First-principles data

At the LDA level, a (1 0 0) slab of gamma-CuTi-type AgZr (t_film = 3.4 Å) shows an electron work function of 3.82 eV.
At the PBE level, a (0 1 0) slab of orthorhombic ordered TaAs₀.₅P₀.₅ (Imm2, No. 44) (t_film = 8.5 Å) shows an electron work function of 4.70 eV.
According to MS2, a (1 1 1) slab of face-centered cubic Au (t_film = 9.4 Å) has an electron work function of 5.23 eV. In the lab, it shows a work function of 5.31 eV ((111) face).
According to PBE, a (110) slab of PPbSY (ca. 12 Å thick, in the ordered crystal's own setting) (remark: doubtful) has an electron work function of 3.25 eV.
At the PBEsol level, a (0001) slab of Fe (roughly 10 Å in thickness, outermost Fe sites occupied by Ni) (remark: doubtful) shows an electron work function of 5.05 eV.
At the PBE level, a (0001) slab of D019 SnTi₃ (P6₃/mmc, No. 194) (t_film = 4.7 Å) shows an electron work function of 4.25 eV.
At the PBE level, the (100) surface of Ni3Fe (Pmmn) (4.1 Å film) shows an electron work function of 4.92 eV.
At the LDA level, a substitutional Bi impurity at the Te site (Bi_Te) (6-fold site) in a sheet of Sb₂Te₃ (with 16.7% bismuth and -0.5% equibiaxial strain in the sheet plane) shows an electron work function of 5.05 eV.
According to r2SCAN, a (100) slab of Ge₂NbSi₂W (film thickness ~12 Å, plane indexed on the ordered lattice, Pt replacing the outermost Ge atoms) has an electron work function of 4.78 eV.
At the PBEsol level, the (110) surface of B2 IrAl (Pm-3m) (6.3 Å film) shows an electron work function of 5.10 eV.
According to LDA, a (111) slab of NbZn₃ (roughly 9 Å in thickness, outermost Zn sites occupied by Ag) has an electron work function of 4.61 eV.
At the PBE level, a (0 1 0) slab of orthorhombic NbW (Cmmm, No. 65) (t_film = 9.1 Å) shows an electron work function of 4.59 eV.